Calculated properties

When the Ru-Ir compound Ru5Ir (P-62m) is calculated with GGA-PBEsol, the bulk modulus K is 356 GPa. When SrCo3Ga2 (P6/mmm) is calculated with r2SCAN+SOC (remark: doubtful), the magnetization M is 0.52 μ_B/atom. We ran HSEsol on perovskite lanthanum lutetium oxide (under uniaxial strain of +2% in the [100] direction, other dimensions fixed) and found that its calculated direct band gap is 6.129 eV. As measured, LaLuO3 (Pnma) has an optical gap of 5.6 eV (at an unstated temperature, on a single crystal). When C4 Si1 Ti2 V1 (P3m1) (-0.5% uniaxial strain parallel to [11-20]) is calculated with r²SCAN, the cell parameter a is 3.212 angstrom, the c lattice constant is 10.70 angstrom, the mass per unit volume is 3.882 g/cm^3, the nearest-neighbor distance averaged over all atoms is 1.946 angstrom, the shortest bond length from Si to its first coordination sphere is 1.878 angstrom and the d_max from Si to its first coordination shell is 1.946 angstrom.